At the HSE12s level, TaPt3Ni [C2/c] shows a calculated Eg of 0.0 eV.
At the HSEsol level, the (001) surface of CsHg₂GaTe₄ [No. 23] (4.7 Å thick) shows a calculated Eg of 2.8 eV.
According to DFT-LDA, CdBiS2Cl [C2/m] has a calculated Eg of 1.6 eV.
According to HSE06 hybrid DFT, the (100) surface of Mg2Zn3S5 [I-4m2] (5.8 Å film) has a calculated Eg of 3.4 eV.
According to HISS, the (10-11) surface of Mn₃Ge [No. 194] (6.0 Å thick) has a calculated Eg of 0.0 eV. In experiments on bulk Mn3Ge (phase not stated), the band gap is 0 eV (a metal, no gap).
According to HISS, the (10-11) surface of LaAg8Te6 [R-3] (12.6 Å film) has a calculated Eg of 0.0 eV.
According to DFT-LDA, a 2D form of cadmium chloride (CdCl₂) [No. 166] (5 ML) has a calculated Eg of 3.3 eV. Measurements on bulk CdCl2 (R-3m) find a band gap of 6.4 eV (single crystal, near-normal-incidence reflectance).
According to r2SCAN meta-GGA, the (001) surface of cristobalite-type germanium dioxide [No. 92] (9.0 Å thick) has a calculated Eg of 2.7 eV. Measurements on bulk GeO2 (amorphous) find an optical gap of 5.63 eV.
At the r²SCAN+SOC level, the (110) surface of AuAg₆Zn₂ [No. 12] (11.4 Å thick) shows a calculated Eg of 0.0 eV.
At the HISS level, the (11-20) surface of HgZn3S3Se [R3m] (5.9 Å film) shows a calculated Eg of 3.1 eV.
At the HSE06 hybrid DFT level, the (100) surface of Cs₂CuAuI₆ [No. 139] (16.1 Å thick) shows a calculated Eg of 1.6 eV.
At the HSE06 hybrid DFT level, the (10-10) surface of CdSn₃Se₄ [No. 166] (4.8 Å thick) shows a calculated Eg of 0.8 eV.
At the HSE06 hybrid DFT level, the (100) surface of WCr₅ [No. 12] (8.6 Å thick) shows a calculated Eg of 0.0 eV.
According to HSE06 hybrid DFT, a thin (010)-oriented layer of Hf₄O (approximately 14 Å thick, with Zr on the outermost Hf sites) has a calculated Eg of 0.0 eV.
At the optPBE-vdW level, the (10-10) surface of LiSnS2 [R-3m] (8.7 Å film) shows a calculated Eg of 0.5 eV.
At the HSE06 hybrid DFT level, the (110) surface of Fr₂KAlCl₆ [No. 225] (7.5 Å thick) shows a calculated Eg of 5.2 eV.
According to HSEsol, a (0001) film of AuCu2Sn4 (about 9 Å thick (on the ordered crystal's own axes), with Bi for the outermost Sn) has a calculated Eg of 0.0 eV.
At the WC level, the (001) surface of Zn2ZrF8 [C2/m] (8.5 Å film) shows a calculated Eg of 5.1 eV.
At the r²SCAN+D3(BJ)-ATM level, InGaS₂Se [No. 36] shows a calculated Eg of 2.0 eV.
At the HSE06 hybrid DFT level, the (010) surface of LaY₂Ni₄Zn₂ [No. 12] (6.2 Å thick) shows a calculated Eg of 0.0 eV.
At the HSE12s level, MgCdSTe [Pmc21] shows a calculated Eg of 2.2 eV.
According to PBEsol+DMFT, the (100) surface of RhNi₃ [No. 139] (3.5 Å thick) has a calculated Eg of 0.0 eV.
At the HISS+SOC level, the (11-20) surface of In₃Ga₂P₂Sb₃ [No. 160] (6.5 Å thick) shows a calculated Eg of 0.9 eV.
At the HISS level, the (111) surface of Ni₈N [No. 225] (12.3 Å thick) shows a calculated Eg of 0.0 eV.